Simulation summary

Formula	Space group	Case	Functional	Result	lab value
trigonal TaVC (11-20)	P3m1	6.0 Å thick layer	GGA-PBEsol	mean distance to the closest neighbouring atom 2.015 Å; film thickness (nucleus to nucleus) 4.478 Å; shortest interatomic contact 1.928 Å	-
2H-PbI2	-	freestanding sheet, 1L nanosheet	DFT-LDA	electron affinity χ 4.14 eV	-
ellisite (Tl3AsS3)	-	-	r2SCAN meta-GGA	ρ 6.735 g/cc; mean distance to the closest neighbouring atom 2.596 Å; length of lattice vector a 9.698 Å; unit-cell parameter c 7.121 Å; mean nearest-neighbour (NN) separation for sulfur 2.259 Å	density 7.18 g/cm³ (ellisite, calculated from X-ray cell), a = 9.571, c = 6.989 Å (single crystal, single-crystal diffraction)
hexagonal LiAuSn (10-10)	P63/mmc	12.3 Å thick layer	GGA-PBE	work function Φ 4.62 eV	-